SevenNet-l3i5 (machine-learned potential) run on AlIn3N2As2 (Cm) finished: average volume per atom = 20.0 Å^3/atom
rev-vdW-DF2 run on Nb2PdSe6, two-dimensional crystal, keeping the PdNb2S6 lattice finished: mean density of states in a window of roughly ±0.2 eV centred on EF = 0.211 states/eV per atom
HSE06 run on TmCsO2 (R-3m) finished: net spin moment = 0.50 μB/atom
RS-DDH run on NiO (R-3m), uniaxial strain ∥ [1-100]: +1.5%, transverse dimensions constant (remark: doubtful: the step to a band edge, which was taken from another method's bands, may not hold here) finished: computed band gap = 2.79 eV [lab value: unstrained NiO (R-3m): band gap 3.5 eV (4 K, optical reflectivity)]